Ta2Ge (No. 139) by AM05 -> computed electronic band gap 0.00 eV; vs experiment: Ta2Ge (phase not stated): band gap 0 eV (a metal, no gap)
BeZn2SSe2 (No. 44) by HSE06 -> computed electronic band gap 3.13 eV
C10H6Te2 (No. 2), -3.6% biaxial strain in (001), no Poisson relaxation by rVV10 -> computed electronic band gap 1.60 eV
Cs2MnI6 (No. 225) by HSEsol -> computed electronic band gap 0.00 eV
Hf2Pt2GaBi (No. 25) by HSE06 -> computed electronic band gap 1.00 eV
antimony(III) oxide (No. 59) by r²SCAN+rVV10 -> computed electronic band gap 1.47 eV; vs experiment: Sb2O3 (Fd-3m): optical gap 4.0 eV (roughly, for indirect transitions, at an unstated temperature, by optical measurements)
ordered RuAsTe0.5Se0.5 (No. 2) by LDA (VWN) -> computed electronic band gap 0.67 eV
Cu2SiSe4 (I-42m) by PBEsol+DMFT -> computed electronic band gap 0.00 eV
AgCu5 (No. 155), lattice parameters set to RhCu5 values by HSE06 -> computed electronic band gap 0.00 eV
Li3AgI4 (No. 38) by rev-vdW-DF2 -> computed electronic band gap 2.74 eV
PdNiSi (No. 129) by rMS-RPBEl -> computed electronic band gap 0.00 eV
TaNb2ReS8 (No. 187) by HSEsol -> computed electronic band gap 0.00 eV
AlB2-type chromium diboride, biaxially strained by -1.5% in the (0001) plane by PBEsol+DMFT -> computed electronic band gap 0.00 eV; vs experiment: unstrained CrB2 (P6/mmm): band gap 0 eV (a metal, no gap)
AuAlSnSe4 (No. 5), I-4 ordering by HSE06 -> computed electronic band gap 1.33 eV
nickel molybdate (No. 63), 90° spiral magnetic order by HSE06 -> computed electronic band gap 4.14 eV; vs experiment: NiMoO4 (C2/m): band gap 2.0 eV
ordered Ba0.5Sr0.5AgAuSnSe4 (No. 3), biaxially strained by +2% in the (001) plane by TASK -> computed electronic band gap 1.21 eV
MgCu2In2S5 (No. 9) by CAM-B3LYP -> computed electronic band gap 4.20 eV
Ti2Nb2WRu3 (No. 107) by HSE12s -> computed electronic band gap 0.00 eV
V3Mo2Cr4 (No. 164), sheared by +4.5% between the [1-100] and [11-20] axes by LDA -> computed electronic band gap 0.00 eV
Co4Pt3Ni (No. 71) by PBEsol+DMFT -> computed electronic band gap 0.00 eV
TaMoC2 (No. 187), sheared by +2.25% between the [0001] and [11-20] axes by PBEsol -> computed electronic band gap 0.00 eV
carbonyl sulfide (No. 160) by HISS -> computed electronic band gap 6.74 eV
UMn2 (No. 63) by HSE06 -> computed electronic band gap 0.00 eV; vs experiment: UMn2 (MgCu2 type, Fd-3m): band gap 0 eV (metallic, no gap)
CdI2-type silicon disulfide (No. 164) by B3LYP -> computed electronic band gap 2.73 eV
β-O (R-3m), at 1.5 GPa by rev-vdW-DF2 (remark: doubtful: the pseudopotential, basis or grid may have caused an error) -> computed electronic band gap 0.75 eV
ordered Cd0.75Mg0.25S0.5Se0.5 (No. 65), -0.5% axial strain in the [010] direction by r2SCAN -> computed electronic band gap 0.20 eV
Pb4Sn3S6Se (No. 8) by r2SCAN -> computed electronic band gap 0.28 eV
RuCo2CuAl4 (I4/mmm), +1.5% biaxial strain in the (001) plane by WC -> computed electronic band gap 0.00 eV
BaNbSb2O8 (P-3m1) by HSE06 -> computed electronic band gap 0.00 eV
Pt3AgSi6 (No. 166) by PBEsol -> computed electronic band gap 0.00 eV
La3Ru2Al3 (No. 12) by PBEsol+DMFT -> computed electronic band gap 0.00 eV
Fe3N2 (No. 139), ferromagnetically ordered by r2SCAN -> computed electronic band gap 0.00 eV